How well do first-principles methods describe argyrodite Li6PO5Cl?

### Lattice constant a
| source | value | notes |
|---|---|---|
| DFT-HSE06 | 8.212 Å | calculated |
| DFT-r2SCAN | 8.207 Å | calculated |
| expt. | 8.223 Å | X-ray diffraction |